compound; space group; system; theory; heat of formation [eV atom⁻¹]; lab value
orthorhombic LiIn2GeSb; I212121; spin-unpolarized; r2SCAN meta-GGA; -0.28; -
1T-SiTe2; P-3m1; -; optB86b-vdW; 0.06; -
PtSiS; P213; -; r2SCAN+rVV10; -0.80; -
hexagonal NaH; P63/mmc; -; r2SCAN meta-GGA; -0.24; NaH (Fm-3m): formation enthalpy = -56.3 kJ/mol (at 298 K, from a table of selected values)
NaCl-type DyBi; -; -; r2SCAN meta-GGA; -1.11; formation enthalpy = -45 kcal/mol, or -0.976 eV/atom (NaCl type)
trigonal InAl2Sb3; P3m1; -; r2SCAN+rVV10; -0.21; -
orthorhombic TlAuS; Cmce; -; r2SCAN meta-GGA; -0.30; -
Th5Pb3B; P63/mcm; -; r2SCAN meta-GGA; -0.49; -
orthorhombic KAlHF3; Cmmm; -; r2SCAN+rVV10; -2.82; -
CrB4; Immm; -; r2SCAN meta-GGA; -0.26; -
tetragonal Cu2HgSiS4; I-4; -; HSE06 hybrid DFT; -0.51; -
monoclinic Pb2HfTiO6; P21/c; -; r2SCAN meta-GGA; -2.63; -
tetragonal Sr3LaO4; P4/mmm; -; r2SCAN meta-GGA; -2.96; -
GeTe; P213; -; r2SCAN+rVV10; -0.03; GeTe (R3m): formation enthalpy = -7.8 kcal/mol (298 K)
GeTe2Se2S6O18F6; P-1; -; HSE06+D3; -1.32; -
Ti2SnO6; C2/c; -; r2SCAN meta-GGA; -2.82; -
wollastonite (CaSiO3); P-1; -; r2SCAN meta-GGA; -3.28; formation enthalpy = -1631.5 kJ/mol, or -3.3819 eV/atom (wollastonite, 298 K, assessed for consistency with phase equilibria)
tetragonal Sr2VMoO6; P4/mmm; -; r2SCAN meta-GGA; -2.84; -
orthorhombic CuFe2Se3; Pnma; -; r2SCAN meta-GGA; -0.37; -
cubic MgNi2Si; Fm-3m; -; DFT (PBEsol); -0.42; -
Tl2AgBrCl2; P1; -; r2SCAN meta-GGA; -0.95; -
trigonal Ga3B19N16; P-3m1; -; r2SCAN meta-GGA; -1.09; -
Cu3Au3Ta2Te8; R3m; -; r2SCAN+rVV10; -0.24; -
monoclinic Y2BC; C2/m; -; vdW-DF3-opt2; -0.49; -
monoclinic Ca3N2; C2/m; -; r2SCAN meta-GGA; -0.91; Ca3N2 (Ia-3): formation enthalpy = -0.9112 eV/atom (298 K)
hexagonal HoCo3B2; P6/mmm; -; r2SCAN meta-GGA; -0.45; -
tetragonal ThBeB3; P4/mbm; -; r2SCAN meta-GGA; -0.49; -
orthorhombic SrGe2O5; Pnma; -; r2SCAN meta-GGA; -2.20; -
orthorhombic V4CrRu; Cmmm; -; r2SCAN meta-GGA; -0.23; -
Ta2Ni4Pt; C2/m; -; r2SCAN meta-GGA; -0.39; -
hexagonal Ba3SiO; P63/m; -; r2SCAN meta-GGA; -1.36; -
cubic Sr2Y6SbSe7; Fm-3m; -; DFT (PBEsol); -1.80; -